Computed values

crystal & space group & case & method & result & expt. \\
\hline
ordered MgSn0.75Ge0.25As2 & P1, #1 & uniaxial [001] strain of +2%, laterally clamped & LC-ωPBE & calculated direct gap Eg,dir 5.696 eV & - \\
YGa2ScN4 & Pmm2, #25 & - & PBEsol & calculated direct gap Eg,dir 1.953 eV & - \\
C18H10Cl2Sb2 & P2_1/c, #14 & - & DD-r²SCANH & calculated direct gap Eg,dir 4.494 eV & - \\
C2H3AuClN & P21/m & at 2 GPa & GW (G0W0@r²SCAN) & calculated direct gap Eg,dir 5.301 eV & - \\
K3AsP2 & C2/c, #15 & +0.8% axial strain in the [100] direction & DD-r²SCANH & calculated direct gap Eg,dir 1.550 eV & - \\
C6H14N8NiO2 & P2_1/c, #14 & external pressure of 2 GPa & mTASK & calculated direct gap Eg,dir 2.056 eV & - \\
thiourea (CH4N2S) & Pnma, #62 & - & HSE06+D3 & calculated direct gap Eg,dir 4.642 eV & - \\
C2H6N10S2 & P-1, #2 & external pressure of 4.5 GPa & DD-PBE0 & calculated direct gap Eg,dir 3.658 eV & - \\
3C-SiC & F-43m, #216 & +1% equibiaxial strain in (111) & PBE0 & calculated direct gap Eg,dir 6.450 eV & unstrained SiC (cubic, F-43m): smallest direct gap = 6.0 eV (300 K) \\
HgAuCsSe2 & Cmme, #67 & lattice parameters set to CsAuHgS2 values & MGGAC & calculated direct gap Eg,dir 2.124 eV & - \\
Ir2SbAsS2 & P21 & +6.75% shear strain between [100] and [010] & TASK & calculated direct gap Eg,dir 1.942 eV & - \\
zinc blende AlN & - & external pressure of 9 GPa & GW (G0W0@HSE06) & calculated direct gap Eg,dir 6.915 eV & AlN (F-43m): smallest direct gap = 5.93 eV (film, spectroscopic ellipsometry) \\
ordered MgGa0.5Al1.5O4 & R3m, #160 & -2.4% equibiaxial strain in (10-10) & mBJ & calculated direct gap Eg,dir 6.097 eV & - \\
Ta3NbO6 & P-1 & +1.2% uniaxial strain along [100] & HSE06 & calculated direct gap Eg,dir 1.028 eV & - \\
Ca3V2O8 & C2 & on the lattice of Sr3V2O8 & HSE06 & calculated direct gap Eg,dir 5.202 eV & unstrained Ca3V2O8 (R3c): optical gap = 3.5 eV (fundamental absorption boundary, optical absorption) \\
Sn2Pb3MgSe6 & P3m1, #156 & uniaxial [11-20] strain of +2%, laterally clamped & r²SCAN & calculated direct gap Eg,dir 0.343 eV & - \\
Bi3SbSe2Te4 & Pm & -1% biaxial strain in the (010) plane & HSE06+D3 & calculated direct gap Eg,dir 0.500 eV & - \\
ordered Zr0.5Ti0.5S3 & P-1, #2 & - & HSE06+D3(BJ) & calculated direct gap Eg,dir 1.564 eV; hole effective mass (harmonic mean over directions) 0.623 mₑ & - \\
La2BiAlO6 & I4/m & - & HSE06 & calculated direct gap Eg,dir 3.792 eV; median energy of optical transitions 8.802 eV & - \\
Ga2B2N3As & Imm2, #44 & lattice parameters set to Al2B2N3As values & HSE06 & calculated direct gap Eg,dir 2.435 eV & - \\
octafluoronaphthalene (C10F8) & - & external pressure of 1 GPa & PBEsol+D3(BJ) & calculated direct gap Eg,dir 2.954 eV & - \\
C4H5NO4S & P-1 & +1% biaxial strain in the (100) plane & r²SCAN+D3(BJ) & calculated direct gap Eg,dir 4.013 eV & - \\
ordered In0.4Ga0.6N & R3m, #160 & +0.5% axial strain in the [11-20] direction & PBEsol & calculated direct gap Eg,dir 0.161 eV & In0.4Ga0.6N (alloy, P63mc): band gap = 2.05 eV (film, optical transmission) \\
ordered Mg0.5Zn0.5Ge0.5Si0.5As2 & I-4, #82 & -1.2% axial strain in the [110] direction & HSE06 & calculated direct gap Eg,dir 1.794 eV; strain energy Es 1.026 meV per atom; uniaxial stress (+ tensile, − compressive) -1.146 GPa & - \\
C4H6N4O3Se2 & P-1 & -2.4% biaxial strain in the (100) plane, other dimensions held & HISS & calculated direct gap Eg,dir 4.574 eV & - \\
InCu3SrS4 & Ama2, #40 & - & HSE06 & calculated direct gap Eg,dir 2.066 eV; median energy of optical transitions 6.261 eV & - \\
Zn2SnGeN4 & Pmn21 & +2.25% biaxial strain in the (010) plane & HSE06 & calculated direct gap Eg,dir 1.823 eV; strain energy Es 12.58 meV per atom; mean in-plane normal stress in the tension-positive convention 7.207 GPa & - \\
Hg5PbS6 & P3m1, #156 & lattice parameters set to PbCd5S6 values & HSE06 & calculated direct gap Eg,dir 0.826 eV & - \\
ScOCl & Pmmn, #59 & - & QSGW & calculated direct gap Eg,dir 8.294 eV & - \\
AlPTe2Se2 & P1 & - & HSE06 & calculated direct gap Eg,dir 1.889 eV; G_VRH 11.32 GPa; aggregate Young's modulus Y (VRH) 27.71 GPa; Poisson's ratio (Hill) 0.224; vL (polycrystal) 2.745 km s⁻¹; polycrystalline transverse sound velocity 1.637 km s⁻¹ & - \\
BiAlCo2Ta2 & I-42d, #122 & - & r²SCAN & calculated direct gap Eg,dir 1.112 eV & - \\
wurtzite ZnTe & - & -3% equibiaxial strain in (11-20) & HSEsol & calculated direct gap Eg,dir 2.034 eV & ZnTe (P63mc): band gap = 2.3 eV (nanostructure, micro-photoluminescence of single nanowires at room temperature) \\